Calculations on the zinc blende BN (110) surface (d_slab = 5.1 Å) with DFT (LDA) yield a calculated smallest direct gap of 3.164 eV. In the lab, BN (hexagonal (h-BN), P63/mmc) shows a smallest direct gap of 6.45 eV (film, doped, 300 K, photocurrent excitation spectroscopy). Calculations on the (010) surface of NbW3Ti2C6 [C2/m] (4.6 Å film) with DFT-PBEsol yield an E_surf of 3.3 J/m². With DFT-PBEsol, we obtain for the PdSeS (001) surface [P21/c] (d_slab = 11.4 Å) a mean nearest-neighbour distance of 2.272 Å, a film thickness (nucleus to nucleus) of 9.781 Å and a minimum interatomic distance of 2.071 Å. With HSE06@PBE, we obtain for a freestanding sheet of ordered Hf0.5Zr0.5SSe [Cm] (N = 2 layers) an electron affinity χ of 4.7 eV. With rev-vdW-DF2, we obtain for rock-salt HfC [Fm-3m] a N(E) within ~0.4 eV of EF of 0.139 states/eV per atom. Calculations on the (100) surface of Ru5Rh2 [C2/m] (13.2 Å film) with rev-vdW-DF2 yield a N(E) within ~0.2 eV of EF of 1.221 states/eV per atom. Calculations on the ilmenite TiFeO3 (0001) surface (d_slab = 9.2 Å) with DFT-r2SCAN yield a magnetic moment per atom of 0.8 μ_B/atom. Calculations on a Co_Fe center in Ca2MnFeSi2 [P-4m2] (1/4 substitution) with DFT-PBEsol yield a N(E) within ~0.4 eV of EF of 0.705 states/eV per atom, a spin polarization around the Fermi energy of -18.68 %, a total magnetization of the cell of 10.37 μ_B and a maximum local spin moment of 2.063 μ_B. Calculations on the (010) surface of In2AlPAs2 [Cm] (6.3 Å film) with DFT-PBE yield an electron affinity χ of 4.6 eV. Calculations on CaAlGa3O7 [P1] with DFT-PBE yield a bulk modulus of 104 GPa. With DFT-PBE, we obtain for ScAl3Ga4S12 [R3] an average electron effective mass of 0.20 mₑ. With AM05, we obtain for the BaSnS2 (010) surface [P21/c] (d_slab = 17.8 Å) an electron affinity χ of 1.5 eV. Calculations on In4AlN2Sb3 [R3m] with DFT-PBEsol yield a calculated bandgap energy of 0.0 eV. Calculations on a neutral Zn vacancy (site 4 of 4) in MgZn4O5 [R3m] (30-atom cell, from the pure elements) with DFT-PBE yield an E_f of 5.4 eV. With BLYP, we obtain for TiMoAl10 [R-3] a N(E) within ~0.4 eV of EF of 0.397 states/eV per atom. With HSE06@PBE, we obtain for the monoclinic ZnWO4 (001) surface (d_slab = 5.0 Å) an ionization energy of 9.1 eV.